Calculated properties

- Al2CS (I-42d): r2SCAN calculated band gap 2.07 eV
- Be1 Cd3 Te4 (I-42m, #121): HSE06 calculated band gap 1.99 eV
- In2 Te6 Zn3 (R3, #146): DD-r2SCANH with spin-orbit coupling calculated band gap 1.49 eV
- Nd1 Ni1 Sb1 (F-43m, #216): HSE06 (remark: 4f levels left out) calculated band gap 0.53 eV
- ordered Mg0.5Hg0.5Te (R3m, #160): HSEsol calculated band gap 0.98 eV
- barium tritelluride (BaTe3) (P-421m, #113): HSE06 calculated band gap 1.49 eV
- Sr3Ga4O9 (P-1): HSE06+D3 calculated band gap 4.74 eV
- PbCN2 (Pnma): G0W0 with spin-orbit coupling calculated band gap 2.80 eV
- Cd1 S3 Zn2 (Cc, #9): DD-RSH-CAM with spin-orbit coupling calculated band gap 3.48 eV
- Er1 O6 Sm3 (R-3, #148): HSE06 (remark: 4f levels left out) calculated band gap 5.57 eV
- disilver dimolybdate (Ag2Mo2O7) (P-1, #2): HSE06 calculated band gap 3.09 eV; vs measured: band gap = 2.63 eV (diffuse reflectance)
- orthorhombic germanium(II) selenide: evGW0 calculated band gap 1.55 eV; vs measured: band gap = 1.2 eV (optical)
- Y36W5SbO72 (P-1): HSE06 calculated band gap 0.00 eV
- BiMg2O4 (Fd-3m): HSE06 calculated band gap 0.74 eV
- La2 O9 Si3 (P63/m, #176): an optimally tuned hybrid with spin-orbit coupling calculated band gap 7.66 eV
- In1 P1 S1 Zn1 (R3m, #160): DD-r2SCANH with spin-orbit coupling calculated band gap 1.92 eV
- O8 Sr1 Te3 (P42/m, #84): HSE06 calculated band gap 3.72 eV
- Ag2 Ge1 Hg1 S2 Se2 (C2, #5): HSE06 calculated band gap 1.08 eV
- boron monosulfide (BS) (P63/mmc, #194): HSE06 calculated band gap 2.60 eV; vs measured: BS (rhombohedral (r-BS), R-3m): optical gap = 3.1 eV (powder, absorption onset at 400 nm, p-type, UV-vis absorption)
- Cd1 Mg1 Te4 Zn2 (I-4, #82): HSE06 calculated band gap 2.25 eV
- Au2 O3 Si1 (P212121, #19), start: HSE06: GW (G0W0 from HSE06) calculated band gap 2.33 eV
- CdZn2Se3 (Imm2): HSE06 calculated band gap 2.02 eV
- O8 Ru3 Sr2 (C2/m, #12): HSE06 calculated band gap 1.90 eV
- scheelite-type barium molybdate(VI): DD-r2SCANH with spin-orbit coupling calculated band gap 7.01 eV; vs measured: optical gap = 4.47 eV (scheelite, powder, ball-milled 30 min at 850 rpm, crystallite size 27 nm, UV-Vis absorption)
- nickel(II) metavanadate (NiV2O6) (C2/c, #15): r2SCAN+U calculated band gap 2.89 eV
- ordered Ga0.5Al0.5Te (P-6m2, #187): HSE06 calculated band gap 1.73 eV
- Co3 Li2 Nb1 O8 (R-3m, #166): HSE06 calculated band gap 3.65 eV
- GaVF6 (R-3): HSE06 calculated band gap 3.73 eV
- Ge1 Se1 Ti1 (P4/nmm, #129): r2SCAN calculated band gap 0.00 eV
- TaGa2 (Cmcm): r2SCAN calculated band gap 0.00 eV
- ordered AlSb0.5As0.5 (I-42d, #122): r2SCAN+rVV10 calculated band gap 1.51 eV
- cubic SrHfO3 (Pm-3m): evGW0 calculated band gap 6.33 eV; vs measured: band gap = 6.1 eV (cubic perovskite)